Compound  Space group  Case  measured  Method  Result
trigonal Mo2S3Se  P3m1, trigonal  P incorporated on the S sublattice (P_S) (site 1 of 3), dopant: P, 16.7%  -  PBE+D3(BJ)  lattice constant a 3.181 Å; lattice constant c 12.01 Å; mean distance from the doped site to its 3 nearest neighbours 2.441 Å; change in volume per atom -1.686 %
scandium monoselenide  -  (110) surface slab, slab thickness of about 12 Å  -  DFT-PBE  lattice constant a 3.867 Å; lattice constant b 5.469 Å; mean distance to the nearest neighbour 2.670 Å; height between the outermost atoms 9.981 Å
trigonal Mo2STe3  P3m1, trigonal  As incorporated on the Te sublattice (As_Te) (site 3 of 3), 1 in every 12 substituted  -  r²SCAN+rVV10  lattice constant a 3.437 Å; lattice constant c 13.57 Å; mean distance from the doped site to its 3 nearest neighbours 2.585 Å; change in volume per atom -1.542 %
InSb2ScTe6  -  atomically thin sheet  -  DFT-PBEsol  lattice constant a 4.187 Å; lattice constant b 7.333 Å; height between the outermost atoms 7.246 Å
cubic gallium indium nitride (GaIn3N4)  P-43m, cubic  C incorporated on the N sublattice (C_N), dopant: C, 6.25%  -  DFT-PBE  lattice constant a 4.933 Å; mean distance from the doped site to its 4 nearest neighbours 2.140 Å; change in volume per atom 0.540 %
orthorhombic nickel monosilicide  Pmmn, orthorhombic  -  a = 3.027 Å (powder XRD, on the paper's own axes); NiSi (Pnma): density 5.99 g/cm³  DFT-PBEsol  lattice constant a 2.964 Å; lattice constant b 3.263 Å; lattice constant c 4.677 Å; density 6.371 g/cm³; mean distance to the nearest neighbour 2.334 Å; shortest distance between two atoms 2.334 Å
CoO2Pt delafossite  -  -  a = 2.823, c = 17.808 Å (delafossite, hexagonal setting, powder XRD)  DFT-PBE  lattice constant a 2.853 Å; lattice constant c 17.91 Å; density 11.29 g/cm³; mean distance to the nearest neighbour 1.938 Å; shortest distance between two atoms 1.914 Å
hexagonal titanium molybdenum telluride (TiMoTe4)  P-6m2, hexagonal  -  -  rev-vdW-DF2  lattice constant a 3.623 Å; lattice constant c 13.77 Å
cubic P4Si3  I-43d, cubic  -  -  DFT-PBE  lattice constant a 8.079 Å
α-cristobalite silica  P4_32_12, tetragonal  -  a = 4.979, c = 6.95 Å (301 K, diffraction), density 2.3 g/cm³ (cristobalite, tetragonal)  DFT-PBE  lattice constant a 5.075 Å; lattice constant c 7.075 Å; density 2.190 g/cm³; mean distance to the nearest neighbour 1.636 Å; shortest distance between two atoms 1.636 Å
trigonal CGe3Si2  P3m1, trigonal  -  -  DFT-PBEsol  lattice constant a 3.715 Å; lattice constant c 9.147 Å; density 4.346 g/cm³; mean distance to the nearest neighbour 2.166 Å; shortest distance between two atoms 1.891 Å
rhombohedral AlInPSb  R3m, rhombohedral  -  -  DFT-r2SCAN  lattice constant a 4.277 Å; lattice constant c 20.82 Å; density 4.448 g/cm³; mean distance to the nearest neighbour 2.490 Å; shortest distance between two atoms 2.359 Å
cubic chromium germanide (Cr3Ge)  Pm-3n, cubic  vanadium incorporated on the Cr sublattice, dopant: V, 16.7%  -  DFT-PBEsol  lattice constant a 4.553 Å; mean distance from the doped site to its 14 nearest neighbours 2.649 Å; change in volume per atom 1.646 %
monoclinic Cs3I4La3Si2  Cc, monoclinic  Ca incorporated on the La sublattice (Ca_La) (site 1 of 3), 1 in every 6 substituted  -  DFT-PBE  lattice constant a 10.17 Å; lattice constant b 14.62 Å; lattice constant c 15.59 Å; mean distance from the doped site to its 2 nearest neighbours 3.032 Å; change in volume per atom -0.145 %
tetragonal aluminum scandium gallium nitride (AlSc2GaN4)  I4/mmm, tetragonal  -  -  DFT-PBEsol  lattice constant a 4.320 Å; lattice constant c 8.744 Å; density 4.937 g/cm³; mean distance to the nearest neighbour 2.130 Å; mean distance from Ga to its 6 nearest neighbours 2.205 Å
MoB-type tungsten monoboride  -  P incorporated on the B sublattice (P_B), dopant: P, 25%  -  DFT-PBE  lattice constant a 3.105 Å; lattice constant c 19.68 Å; mean distance from the doped site to its 2 nearest neighbours 2.487 Å; change in volume per atom 12.84 %